Computed values

[rMS-RPBEl] Mo2As2P (Cm) (remark: doubtful: it includes the strain energy of another functional's geometry): enthalpy of formation = -0.3 eV per atom
[GGA-PBEsol] Ti10PdPt (C2/m): density of states within about 0.4 eV of the Fermi energy = 1.393 states/eV per atom, Voigt–Reuss–Hill shear modulus = 37.15 GPa, Hill-averaged Young's modulus = 102.3 GPa, ν_VRH = 0.377, aggregate compressional wave velocity V_P = 5.266 km/s, speed of sound (shear waves, polycrystal) = 2.342 km/s
[HSE06+D3(BJ)] C30H12O4 (P-1), at 8 GPa: calculated band gap = 1.4 eV; vs observed: C30H12O4 (P-1): optical gap 2.2 eV (film, UV-vis absorption onset)
[MN12-SX] Rb2TeBr2Cl2I2 (C2/m), -4.5% uniaxial strain along [010]: calculated band gap = 2.4 eV
[r²SCANh] Al8As7Sb (R3): calculated minimum direct band gap = 0.929 eV, median optical transition energy E_med = 4.131 eV
[GGA-PBEsol] V-Cr-Ir compound VCrIr6 (P4/mmm): crystal density = 19.19 g/cm³, mean NN distance = 2.674 Å, cell length a = 5.356 Å, unit-cell parameter c = 3.788 Å, V-site bond length averaged over the 12 nearest neighbours = 2.681 Å
[LDA+U] manganese hafnium fluoride MnHfF6 (Fm-3m), spins tetrahedral: magnetization M = 0.0 μB per atom
[SevenNet-l3i5 (machine-learned potential)] Sr-Mg-Pd-Sn compound SrMgPd4Sn2 (R-3m): Voigt–Reuss–Hill shear modulus = 19.59 GPa, Hill-averaged Young's modulus = 53.94 GPa, elastic stiffness constant C11 = 131.3 GPa, elastic stiffness constant C12 = 87.84 GPa, elastic stiffness constant C13 = 51.58 GPa, elastic stiffness constant C33 = 72.08 GPa
[HISS+SOC] C26H26Br2N2S3 (P-1) (remark: doubtful): hole effective mass (harmonic mean over directions) = 7.294 mₑ
[GAM] Ga2AlAs2Bi (P3m1): elastic stiffness constant C44 = 23.68 GPa, ν_VRH = 0.241, aggregate compressional wave velocity V_P = 3.885 km/s, speed of sound (shear waves, polycrystal) = 2.268 km/s, Θ_D (elastic) = 246.2 K
[HSE] strontium platinum bromide SrPtBr6 (R-3): crystal density = 5.023 g/cm³, mean NN distance = 2.556 Å, cell length a = 6.800 Å, unit-cell parameter c = 18.88 Å, Pt-site bond length averaged over the 6 nearest neighbours = 2.472 Å
[HSE] Hf-V-Rh compound Hf3VRh4 (I4/mmm): density of states within about 0.2 eV of the Fermi energy = 0.462 states/eV per atom, spin polarization P close to the Fermi level = 27.45 %, maximum spin magnetic moment on a single atom = 2.405 Bohr magnetons
[GGA-PBEsol] rubidium silver hafnium telluride Rb2Ag2HfTe4 (C2/m), -1% biaxial strain in the (001) plane: strain energy per atom = 1.251 meV/atom, avg. in-plane stress (+ = tension) = -0.642 GPa
[GGA-PBEsol] zirconium ruthenium cobalt germanide ZrRuCoGe (P-43m): density of states within about 0.4 eV of the Fermi energy = 0.493 states/eV per atom, spin polarization P close to the Fermi level = 13.37 %, maximum spin magnetic moment on a single atom = 0.749 Bohr magnetons, energy relative to the ordered F-43m structure = -39.66 meV/atom
[r²SCAN] CuMnO2 (P-1): hole effective mass (harmonic mean over directions) = 2.048 mₑ, maximum spin magnetic moment on a single atom = 3.699 Bohr magnetons; vs observed: ordered moment 3.05 μB (triclinic, magnetically ordered, powder, for Mn, earlier neutron diffraction)
[PBEsol+D3(BJ)] phenanthrene (C14H10) (remark: doubtful): electron band mass = 3.12 mₑ